HfZrRuCo (F-43m) was studied in MACE-MPA-0 (machine-learned potential), where its volume equals 16.7 Å³/atom.
Be2Zn3Se3Te2 (Cm) was studied in GGA-PBEsol, where its volume equals 22.1 Å³/atom.
MgCu₂In₂S₅ (Cc, no. 9) was studied in GGA-PBEsol, where its volume equals 21.2 Å³/atom.
LaInWO₆ (P312, no. 149) was studied in GGA-PBEsol, where its volume equals 14.2 Å³/atom.
Al3BN4 (P-6m2) was studied in GGA-PBEsol, where its volume equals 9.0 Å³/atom.
Within PET-OMat-S (machine-learned potential), RuAgP (F4̄3m, no. 216) is found to have a volume of 15.7 Å³/atom.
Within PET-OMAD-S (machine-learned potential), NiAg₈In₅ (Amm2, no. 38) (biaxial ε∥ = -1%, (001) plane) is found to have a volume of 17.8 Å³/atom.
NiPd3InBi (P3m1) was studied in MACE-MPA-0 (machine-learned potential), where its volume equals 17.4 Å³/atom.
Ba₂HfNbSe₆ (P4/mmm, no. 123) was studied in r2SCAN meta-GGA, where its volume equals 27.5 Å³/atom.
NpBr₃ (P6₃/m, no. 176) was studied in PET-OMat-S+D3(BJ) (machine-learned potential), where its volume equals 28.8 Å³/atom. Measurements on it find a volume of 29.73 Å³/atom (diffraction).
S (P21/c) (+1% biaxial strain in the (010) plane) was studied in PET-OMAD-S+D3(BJ) (machine-learned potential) (remark: doubtful: it relaxed to a cell whose proportions differ from the given one's by over 8%), where its volume equals 21.0 Å³/atom. Experiment gives unstrained S (P21/c) a volume of 24.41 Å³/atom (diffraction).
Within MACE-MPA-0 (machine-learned potential), SrYMg4Pd2 (Amm2) is found to have a volume of 23.6 Å³/atom.
Within GGA-PBEsol, NiSc₂S₄ (Fd3̄m, no. 227) (remark: not the ground state) is found to have a volume of 19.1 Å³/atom.
Within GGA-PBEsol, WCo₇ (Fm3̄m, no. 225) (biaxial ε∥ = +1%, (001) plane) is found to have a volume of 10.9 Å³/atom.
Co₃Pt₅ (Pmm2, no. 25) was studied in EAM (force field), where its volume equals 13.6 Å³/atom.
PdRuF6 (P312) was studied in MACE-MPA-0 (machine-learned potential), where its volume equals 13.9 Å³/atom.
AgAl₄ (R3̄m, no. 166) (-3.6% [11̄00] uniaxial strain) was studied in r2SCAN meta-GGA, where its volume equals 16.0 Å³/atom.
Ba5Ga5Si (P-6m2) was studied in N12, where its volume equals 28.5 Å³/atom.
Within HSE06 hybrid DFT, Y₂PdAg (Fm3̄m, no. 225) is found to have a volume of 22.7 Å³/atom.
CoNi3Ag4 (R3m) was studied in PET-OMat-S (machine-learned potential), where its volume equals 14.3 Å³/atom.
VCoSi (R-3m) was studied in HISS+SOC, where its volume equals 12.9 Å³/atom. Measurements on VCoSi (Pnma) find a volume of 12.23 Å³/atom (293 K, diffraction).
Ru₂PdNi₃GeSi₂ (Ama2, no. 40) (at 1.5 GPa) was studied in GGA-PBEsol, where its volume equals 12.2 Å³/atom.
AgBSe₂ (I4̄2d, no. 122) was studied in GGA-PBEsol, where its volume equals 18.6 Å³/atom.
Ti₅Se₄ (I4/m, no. 87) (at 7.5 GPa) was studied in r2SCAN meta-GGA, where its volume equals 17.0 Å³/atom.